Simulation summary

At the PBEsol level, In$_{3}$Ru$_{2}$Sc$_{3}$ (#157) shows a density of states within about 0.4 eV of the Fermi energy of 0.714 states/eV per atom.
At the r2SCAN level, Ta3Nb5N6 (Amm2) shows a density of states within about 0.4 eV of the Fermi energy of 0.349 states/eV per atom, a Hill-averaged shear modulus G$_{H}$ of 144.0 GPa, a VRH-averaged elastic modulus E of 373.6 GPa, a highest Γ-point phonon frequency of the simulation cell of 616.9 1/cm, a mixing energy relative to Nb$_{4}$N$_{3}$ and Ta$_{4}$N$_{3}$ in the I4/mmm structure of 4.351 meV atom⁻¹ and a ν (Hill average) of 0.298.
According to r2SCAN, the fergusonite NbLuO$_{4}$(0 1 0) surface (#15) (thickness t = 5.4 Å) has an ionization energy of 7.48 eV.
At the TM level, V$_{3}$S$_{4}$ (#12) shows a density of states within about 0.4 eV of the Fermi energy of 0.431 states/eV per atom, a spin polarization near E$_{F}$ of 17.88 % and a largest local magnetic moment (spin contribution) of 1.750 μB.
Experimentally, CoTbC (P42/mmc) has a = 3.652, c = 6.931 Å (X-ray diffraction). At the PBEsol level, CoTbC (#131) shows a lattice parameter a of 3.569 Å and a unit-cell parameter c of 6.768 Å.
At the PBEsol level, the Al$_{2}$Ag$_{2}$Sr(1 1 0) surface (#129) (thickness t = 6.6 Å) shows a surface energy γ of 0.98 J/m2.
At the HSE06 level, a tin-for-copper substitution in wurtzite-stannite CdCu$_{2}$SiS$_{4}$ (1 of 8 replaced) (remark: doubtful: it includes the strain energy of another functional's geometry) shows an energy of substitution of 3.06 eV.
According to PBEsol, HfNb$_{3}$O$_{8}$ (#47) has a volume of 11.9 Å³/atom.
At the HSE06 level, InAl2B2As5 (R3m) shows a calculated largest gap near E$_{F}$ of 0.216 eV and a calculated HOMO-LUMO gap of 0.216 eV.
According to r2SCAN, Ga$_{3}$Zn$_{8}$Sr$_{3}$ (#2) has a density of states within about 0.4 eV of the Fermi energy of 0.386 states/eV per atom.
At the PBEsol level, the GaCu$_{3}$Au$_{3}$(0001) surface (#176) (thickness t = 11.2 Å) shows a vacuum work function of 5.10 eV.
According to r²SCAN+rVV10, the NiScSi$_{3}$(1 0 0) surface (#65) (thickness t = 7.6 Å) has a density of states within about 0.2 eV of the Fermi energy of 0.443 states/eV per atom.